hybrid DFT (HSE06) gives CaMoS4 (I41/a) a theoretical lowest direct band-gap energy E_dir of 1.394 eV and a directionally averaged hole effective mass (harmonic mean) of 1.178 m₀.

HISS predicts that CH7N7O4 (Pc) (-1% biaxial strain in the (001) plane) has a theoretical lowest direct band-gap energy E_dir of 4.407 eV.

DD-r2SCANH predicts that C₇H₁₀Se₅ (P1) has a theoretical lowest direct band-gap energy E_dir of 3.419 eV.

DD-PBE0 gives PtN₂O₂ (R-3m) a theoretical lowest direct band-gap energy E_dir of 4.100 eV and a median optical transition energy E_med of 7.401 eV.

DFT (PBEsol) gives LiSbO₂ (P4/nmm) a theoretical lowest direct band-gap energy E_dir of 0.832 eV.

hybrid DFT (HSE06) gives Pb₂SiO₄ (Pmc2₁) (keeping the Pb₂GeO₄ lattice) a theoretical lowest direct band-gap energy E_dir of 2.812 eV.

hybrid DFT (HSE06) gives CaSnO3 (P4/mbm) a theoretical lowest direct band-gap energy E_dir of 4.110 eV and a median optical transition energy E_med of 10.32 eV.

hybrid DFT (HSE06) gives Ge₂H₁₂B₂N₂ (P2₁/c) a theoretical lowest direct band-gap energy E_dir of 5.104 eV.

hybrid DFT (HSE06) predicts that Sn2Cd3SeTe4 (Cm) has a theoretical lowest direct band-gap energy E_dir of 1.550 eV.

DFT (r2SCAN) predicts that Sc8Te3Se9 (C2) (+4.5% biaxial strain in the (010) plane, other dimensions held) has a theoretical lowest direct band-gap energy E_dir of 0.978 eV.

PBE0 predicts that AlGaFe (I4mm) (at p = 2 GPa) has a theoretical lowest direct band-gap energy E_dir of 2.151 eV.

In experiments on unstrained C18H10Cl2O2S2 (P-1), the optical gap is 2.08 eV (295 K, optical spectroscopy). r2SCAN+D3(BJ) predicts that C₁₈H₁₀Cl₂O₂S₂ (P-1) (-1.5% uniaxial strain parallel to [100]) (remark: doubtful: the cell isn't fully relaxed) has a theoretical lowest direct band-gap energy E_dir of 1.397 eV.

HSE06+D3(BJ) gives SnW₂S₆ (P3m1) (-3% biaxial strain in (0001), no Poisson relaxation) a theoretical lowest direct band-gap energy E_dir of 1.732 eV.

DD-RSH-CAM predicts that wolframite-type TaInO₄ has a theoretical lowest direct band-gap energy E_dir of 6.432 eV and a median optical transition energy E_med of 10.93 eV.

hybrid DFT (HSE06) predicts that ScInK₂I₆ (R3) has a theoretical lowest direct band-gap energy E_dir of 2.996 eV and a directionally averaged hole effective mass (harmonic mean) of 1.281 m₀.

DFT (PBEsol) predicts that AlZn₂LiO₄ (I-42m) has a theoretical lowest direct band-gap energy E_dir of 2.429 eV.

HSE12 predicts that AgCNSe (Pnnm) has a theoretical lowest direct band-gap energy E_dir of 3.471 eV.

r2SCANh predicts that MgGa2SSe3 (P1) (+2% uniaxial strain along [001], other dimensions held) has a theoretical lowest direct band-gap energy E_dir of 3.059 eV.

DFT (r2SCAN) gives SnPb₇Te₈ (Fm-3m) a theoretical lowest direct band-gap energy E_dir of 0.676 eV.

hybrid DFT (HSE06) predicts that CuRb₂Cs₃SbP (R3m) has a theoretical lowest direct band-gap energy E_dir of 1.900 eV and a directionally averaged hole effective mass (harmonic mean) of 1.131 m₀.

hybrid DFT (HSE06) gives Bi₆O₈S (R-3) (at p = 2.5 GPa) a theoretical lowest direct band-gap energy E_dir of 2.920 eV.

hybrid DFT (HSE06) predicts that Sn₄Pb₄Se₂Te₃S₃ (Pm) has a theoretical lowest direct band-gap energy E_dir of 0.406 eV.

HSE06+D3 gives C₇H₅Bi (Pc) a theoretical lowest direct band-gap energy E_dir of 2.092 eV, a G_VRH of 4.55 GPa, a VRH Young's modulus of 11.94 GPa and a VRH Poisson's ratio of 0.312.

GLLB-SC predicts that C2H6Cl5SeTa (Cmc21) (at 1 GPa) has a theoretical lowest direct band-gap energy E_dir of 3.587 eV.